A Mn<sub>Cd</sub> center (site 4 of 7) in Cd<sub>7</sub>SSe<sub>2</sub>Te<sub>4</sub> (Cm) (1 in 14) was studied in r2SCAN meta-GGA, where its length of lattice vector a equals 32.04 angstrom, its b lattice parameter equals 4.471 angstrom, its unit-cell edge length c equals 6.273 angstrom, its ⟨d⟩ from the doped site to its 4 NNs equals 2.586 angstrom and its ΔV/V (per-atom volumes) equals -0.955 %.

Within r2SCAN meta-GGA, a Fe<sub>Ir</sub> center (site 2 of 2) in Ir<sub>3</sub>MoZr<sub>4</sub> (I4/mmm) (1 in 12) is found to have a length of lattice vector a of 4.682 angstrom, a unit-cell edge length c of 12.98 angstrom, a ⟨d⟩ from the doped site to its 8 NNs of 2.830 angstrom and a ΔV/V (per-atom volumes) of -0.312 %.

Within r2SCAN meta-GGA, Al<sub>2</sub>Co<sub>2</sub>Ge (P-3m1) is found to have a length of lattice vector a of 3.944 angstrom and a unit-cell edge length c of 4.906 angstrom.

Hg substituting for Ag in Ag3AsO4 (P-43n) (16.7% Hg) was studied in r2SCAN meta-GGA, where its length of lattice vector a equals 6.189 angstrom, its ⟨d⟩ from the doped site to its 4 NNs equals 2.446 angstrom and its ΔV/V (per-atom volumes) equals 2.424 %.

Within r2SCAN meta-GGA, ordered Ga<sub>0.875</sub>Al<sub>0.125</sub>Sb (Cm) is found to have a length of lattice vector a of 7.514 angstrom, a b lattice parameter of 4.339 angstrom and a unit-cell edge length c of 28.46 angstrom.

In<sub>6</sub>Au<sub>5</sub>CuCo<sub>3</sub> (P31m) (middle pair) was studied in DFT (PBEsol), where its length of lattice vector a equals 7.604 angstrom, its unit-cell edge length c equals 10.85 angstrom and its shortest Cu···Cu pair distance d<sub>min</sub> equals 4.390 angstrom.

Within r2SCAN meta-GGA, GaIn<sub>4</sub>Mg<sub>2</sub> (P1) is found to have a length of lattice vector a of 6.389 angstrom, a b lattice parameter of 7.083 angstrom and a unit-cell edge length c of 7.843 angstrom.

Within HSE06 hybrid DFT, a Bi<sub>Si</sub> center (site 1 of 2) in kyanite (Al<sub>2</sub>SiO<sub>5</sub>) (1 in 4) is found to have a length of lattice vector a of 5.628 angstrom, a b lattice parameter of 7.266 angstrom, a unit-cell edge length c of 8.029 angstrom, a ⟨d⟩ from the doped site to its 4 NNs of 2.034 angstrom and a ΔV/V (per-atom volumes) of 5.971 %.

Sn substituting for Hf in HfTe3 (P21/m) (25% Sn) was studied in r2SCAN+rVV10, where its length of lattice vector a equals 5.990 angstrom, its b lattice parameter equals 3.974 angstrom, its unit-cell edge length c equals 10.34 angstrom, its ⟨d⟩ from the doped site to its 8 NNs equals 3.191 angstrom and its ΔV/V (per-atom volumes) equals 5.112 %.

Ti<sub>5</sub>Si (R32) was studied in r2SCAN meta-GGA, where its length of lattice vector a equals 5.033 angstrom and its unit-cell edge length c equals 13.27 angstrom.

Within r2SCAN meta-GGA, a Hf<sub>Ti</sub> center in Ti<sub>3</sub>Se<sub>4</sub> (P6<sub>3</sub>/m) (1 in 12) is found to have a length of lattice vector a of 9.913 angstrom, a unit-cell edge length c of 3.599 angstrom, a ⟨d⟩ from the doped site to its 6 NNs of 2.647 angstrom and a ΔV/V (per-atom volumes) of 1.286 %.

A W<sub>Nb</sub> center in NbAgCs<sub>2</sub>Se<sub>4</sub> (Fddd) (1 in 4) was studied in r2SCAN meta-GGA, where its length of lattice vector a equals 6.151 angstrom, its b lattice parameter equals 14.71 angstrom, its unit-cell edge length c equals 25.54 angstrom, its ⟨d⟩ from the doped site to its 4 NNs equals 2.385 angstrom and its ΔV/V (per-atom volumes) equals -0.188 %.

Within r2SCAN meta-GGA, a Br<sub>S</sub> center (site 1 of 7) in ordered InSe<sub>0.125</sub>S<sub>0.875</sub> (Pm) (1 in 14) is found to have a length of lattice vector a of 4.628 angstrom, a b lattice parameter of 3.998 angstrom, a unit-cell edge length c of 21.86 angstrom, a ⟨d⟩ from the doped site to its 3 NNs of 2.893 angstrom and a ΔV/V (per-atom volumes) of 0.233 %.

NiZrP2 (P4/nmm) was studied in r2SCAN meta-GGA, where its length of lattice vector a equals 3.595 angstrom, its unit-cell edge length c equals 8.946 angstrom, its density equals 6.085 g/cc, its avg. NN distance r<sub>NN</sub> equals 2.449 angstrom and its minimum nearest-neighbour distance equals 2.258 angstrom.

ordered W<sub>1.5</sub>Mo<sub>0.5</sub>C (P2/m) was studied in r2SCAN meta-GGA, where its length of lattice vector a equals 7.041 angstrom, its b lattice parameter equals 3.017 angstrom and its unit-cell edge length c equals 7.062 angstrom.

In substituting for Ge (site 1 of 5) in Sn6Ge5Si5 (P3m1) (1 in 15) was studied in r2SCAN meta-GGA, where its length of lattice vector a equals 4.195 angstrom, its unit-cell edge length c equals 27.79 angstrom, its ⟨d⟩ from the doped site to its 4 NNs equals 2.684 angstrom and its ΔV/V (per-atom volumes) equals 0.809 %.

BiScSr<sub>2</sub>O<sub>6</sub> (P2<sub>1</sub>/c) was studied in r2SCAN meta-GGA, where its length of lattice vector a equals 5.785 angstrom, its b lattice parameter equals 5.827 angstrom and its unit-cell edge length c equals 10.03 angstrom. Measurements on it find a = 5.785, b = 5.785 Å (powder X-ray and electron diffraction, on the paper's own axes).

IrPTe (P2<sub>1</sub>/c) was studied in r2SCAN meta-GGA, where its length of lattice vector a equals 6.306 angstrom, its b lattice parameter equals 6.063 angstrom, its unit-cell edge length c equals 6.249 angstrom, its density equals 10.05 g/cc, its avg. NN distance r<sub>NN</sub> equals 2.428 angstrom and its angle β between the conventional lattice vectors a and c equals 103.9 degrees.

A B<sub>Co</sub> center in delafossite CoPdO<sub>2</sub> (1 in 7) was studied in r2SCAN meta-GGA, where its length of lattice vector a equals 2.802 angstrom, its unit-cell edge length c equals 17.91 angstrom, its ⟨d⟩ from the doped site to its 6 NNs equals 1.972 angstrom and its ΔV/V (per-atom volumes) equals -0.790 %.

A Cu<sub>Ni</sub> center in Ni<sub>4</sub>Sc<sub>3</sub>Ge<sub>2</sub>Si<sub>2</sub> (Immm) (25% Cu) was studied in r2SCAN meta-GGA, where its length of lattice vector a equals 3.873 angstrom, its b lattice parameter equals 6.477 angstrom, its unit-cell edge length c equals 12.85 angstrom, its ⟨d⟩ from the doped site to its 10 NNs equals 2.621 angstrom and its ΔV/V (per-atom volumes) equals 1.471 %.

Ru<sub>2</sub>MoNb<sub>3</sub> (Cmmm) was studied in r2SCAN meta-GGA, where its length of lattice vector a equals 4.480 angstrom, its b lattice parameter equals 13.48 angstrom, its unit-cell edge length c equals 3.187 angstrom, its density equals 9.954 g/cc, its avg. NN distance r<sub>NN</sub> equals 2.736 angstrom and its minimum nearest-neighbour distance equals 2.723 angstrom.

Within r2SCAN meta-GGA, a F<sub>N</sub> center (site 2 of 4) in Zr<sub>7</sub>C<sub>3</sub>N<sub>4</sub> (Cm) (1 in 12) is found to have a length of lattice vector a of 5.715 angstrom, a b lattice parameter of 3.298 angstrom, a unit-cell edge length c of 18.88 angstrom, a ⟨d⟩ from the doped site to its 6 NNs of 2.513 angstrom and a ΔV/V (per-atom volumes) of 1.115 %.

Re<sub>2</sub>NiO<sub>8</sub> (P-3m1) was studied in r2SCAN+rVV10, where its length of lattice vector a equals 5.643 angstrom and its unit-cell edge length c equals 5.979 angstrom. Experimentally, Re2NiO8 (P-3m1) has a = 5.669, c = 6.144 Å (trigonal).

A (001)-oriented slab of FeZr<sub>2</sub>Sc (about 8 Å thick (on the ordered crystal's own axes)) was studied in DFT (PBEsol), where its length of lattice vector a equals 6.275 angstrom, its b lattice parameter equals 8.757 angstrom, its avg. NN distance r<sub>NN</sub> equals 2.456 angstrom and its z<sub>max</sub> − z<sub>min</sub> of the atomic positions equals 7.169 angstrom.

Si substituting for P in Ga3N2P (Imm2) (1 in 5) was studied in r2SCAN meta-GGA, where its length of lattice vector a equals 3.235 angstrom, its b lattice parameter equals 10.39 angstrom, its unit-cell edge length c equals 4.944 angstrom, its ⟨d⟩ from the doped site to its 4 NNs equals 2.376 angstrom and its ΔV/V (per-atom volumes) equals -0.430 %.

Within r2SCAN meta-GGA, a Sn<sub>As</sub> center (site 2 of 2) in Y<sub>8</sub>GeAs<sub>4</sub>S<sub>3</sub> (R-3m) (1 in 8) is found to have a length of lattice vector a of 8.157 angstrom, a unit-cell edge length c of 19.92 angstrom, a ⟨d⟩ from the doped site to its 6 NNs of 2.945 angstrom and a ΔV/V (per-atom volumes) of 1.555 %.

Within r2SCAN meta-GGA, a Zr<sub>La</sub> center in SnLa<sub>2</sub>MgO<sub>6</sub> (R-3) (1 in 6) is found to have a length of lattice vector a of 5.698 angstrom, a unit-cell edge length c of 14.00 angstrom, a ⟨d⟩ from the doped site to its 3 NNs of 2.009 angstrom and a ΔV/V (per-atom volumes) of 1.883 %.

Within HSE06 hybrid DFT, rorisite (CaFCl) is found to have a length of lattice vector a of 3.883 angstrom and a unit-cell edge length c of 6.921 angstrom. In the lab, it shows a = 3.9 Å (PbFCl type).

Within r2SCAN meta-GGA, AuScMg (P-62m) is found to have a length of lattice vector a of 7.390 angstrom and a unit-cell edge length c of 3.818 angstrom.

Within r2SCAN meta-GGA, ZrCrCN (R3m) (remark: not the ground state) is found to have a length of lattice vector a of 3.190 angstrom and a unit-cell edge length c of 14.85 angstrom.

Si substituting for Al (next to 2 Al and 6 Au) in La2Au7Al3 (P2/m) (1 in 6) was studied in r2SCAN meta-GGA, where its length of lattice vector a equals 5.810 angstrom, its b lattice parameter equals 4.469 angstrom, its unit-cell edge length c equals 9.303 angstrom, its ⟨d⟩ from the doped site to its 8 NNs equals 2.796 angstrom and its ΔV/V (per-atom volumes) equals -0.368 %.

Lu substituting for La in LiLa2FeO6 (R-3) (1 in 8) was studied in HSE06 hybrid DFT (remark: not the ground state), where its length of lattice vector a equals 5.447 angstrom, its unit-cell edge length c equals 13.02 angstrom, its ⟨d⟩ from the doped site to its 9 NNs equals 2.555 angstrom and its ΔV/V (per-atom volumes) equals -0.269 %.